AgInTiZr in P4mm, No. 99
functional: rSCAN
computed band-gap energy: 0.0 eV

Mg$_2$N$_3$Ta in C2/c, No. 15
functional: r2SCAN
hole conductivity effective mass (directional harmonic mean): 0.615 m_e

As$_4$Cd$_2$GeSi in I$\bar{4}$, No. 82
functional: SOGGA
remark: doubtful: the gap is so narrow that the bands may be inverted
conduction-band effective mass: 0.03 m_e

Mg$_4$S$_2$Se$_2$TeZn in Cm, No. 8
functional: optB88-vdW
remark: doubtful: it includes the strain energy of another functional's geometry
ΔH$_f$: -1.2 eV atom⁻¹

BaCd$_2$O$_5$Sr$_2$ in C2/m, No. 12
functional: r2SCAN
ΔH$_f$: -2.2 eV atom⁻¹

CoIrGe2 in Pmn21, +1% uniaxial strain along [010]
functional: HSE06
remark: doubtful: it relaxed to a cell whose proportions differ from the given one's by over 8%
DOS within ~0.2 eV of E$_F$: 0.185 states/eV per atom
energy relative to the unstrained structure: 0.950 meV atom⁻¹
uniaxial stress (+ tensile, − compressive): 2.357 GPa

3R-copper indium oxide, applied [11$\bar{2}$0]–[1$\bar{1}$00] shear of +2.4%
functional: PBEsol
remark: without LO-TO splitting
top zone-centre optical mode: 656 cm⁻¹
measured: unstrained CuInO2 (3-layer polytype, R-3m): highest zone-centre phonon 678 cm⁻¹ (powder, Raman)

BaEu4Ca in P4/mmm
functional: r2SCAN
magnetic moment per atom: 5.4 μB/atom

CaPtAs in P-6m2
functional: HSE06
remark: doubtful
mean carrier speed at the Fermi energy: 7.903 10⁵ m/s

Fe$_2$OsP$_8$Ru in C2/m, No. 12
functional: TASK
computed lowest direct band-gap energy E$_{dir}$: 0.654 eV

GaAl5P3As3 in Pmm2
functional: PET-OMAD-S (machine-learned potential)
remark: without LO-TO splitting
top zone-centre optical mode: 433 cm⁻¹

CaCs$_2$I$_4$ in I4/mmm, No. 139
functional: LDA
conduction-band effective mass: 0.32 m_e